Computed values

HSE06 gives Sr₄As₂O in I4/mmm a calculated minimum direct energy gap of 1.91 eV. r2SCAN predicts that BTO in P6₃mc has a net magnetization of 0.0 μ_B/atom. evGW0 from PBE gives SrAlSnH in P3m1 a minimum direct band gap (evGW0) of 1.74 eV. r²SCAN+rVV10 predicts that W₂Cs₃Br₉ in R3m has a largest local moment of 1.28 Bohr magnetons and a μ_0M of 0.10 T. r2SCAN predicts that SrHfAs2 in R-3m has a net magnetization of 0.0 μ_B/atom. r2SCAN predicts that Co₂MnCa₂Ge₅ in Ibam has a density of 6.02 g/cc, a formation energy with respect to competing phases of 72 meV/atom, a cohesive energy per atom of 4.00 eV per atom and a total DOS at the Fermi energy of 0.47 per eV per atom. r²SCAN+rVV10 gives Tl₂ZrB₂O₆ in R-3 (no spin) a volume of 19 A^3/atom. HSE06 predicts that Mn₂Li₂OS₂ in I4/mmm has a calculated minimum direct energy gap of 3.34 eV. r2SCAN predicts that AuCsS in Cmcm has a volume of 34 A^3/atom. optB86b-vdW predicts that Th2ONTe2 in Immm has a calculated band gap E_g of 0.0 eV. HSEsol predicts that PbCs₂Br₆ in Fm-3m has a volume of 36 A^3/atom. r²SCAN+U gives Ni₅K₆F₂₄ in R-3m a net magnetization of 0.0 μ_B/atom. r2SCAN predicts that NiBeSi in F-43m has a K_0 of 155 GPa. r²SCAN+U predicts that Ba2YNiO6 in Fm-3m has a largest local moment of 0.17 Bohr magnetons, a μ_0M of 0.08 T, an abs(P(E_F)) of 100 % and an energy of the lowest non-ferromagnetic order relative to the ferromagnetic state of 52 meV per magnetic atom. r2SCAN predicts that Sr₂GeS₄ in P2₁ has a net magnetization of 0.0 μ_B/atom. r²SCAN+rVV10 predicts that Al₂SrTe₄ in I422 has a net magnetization of 0.0 μ_B/atom. r2SCAN predicts that Ruddlesden–Popper bilayer strontium ruthenate in Ccce (remark: the magnetic order is undecided) has a largest local moment of 1.12 Bohr magnetons, a μ_0M of 0.30 T and an abs(P(E_F)) of 100 %. As measured, Hg (solid, R-3m) has a density of 14.2 g/cm³ (solid, below melting point) and a cohesive energy of 68 kJ/mol, or 0.705 eV per atom. r2SCAN predicts that bcc mercury has a density of 12.38 g/cc, a formation energy with respect to competing phases of -7 meV/atom, a cohesive energy per atom of 0.47 eV per atom and a total DOS at the Fermi energy of 0.195 per eV per atom. r2SCAN predicts that Be₂ZnN₂ in P-3m1 has a formation energy per atom of -0.7 eV per atom. PBE predicts that V₃Ti₂N₂H₄ in I4/mmm has a formation energy per atom of -0.7 eV per atom. Experiment gives PbSbO2Br (alloy, I4/mmm) a band gap of 2.67 eV (UV/Vis diffuse reflectance). r²SCANh gives PbSbO₂Br in Cmcm a calculated band gap E_g of 2.9 eV. r2SCAN predicts that Pd₉Mn₇ in I4/mmm has a net magnetization of 0.3 μ_B/atom. HSE06 gives PtNa₂H₂ in I4/mmm (no spin) a density of 5.59 g/cc. r²SCAN+U predicts that bavsiite (VBaSi₂O₇) has a formation energy per atom of -3.1 eV per atom.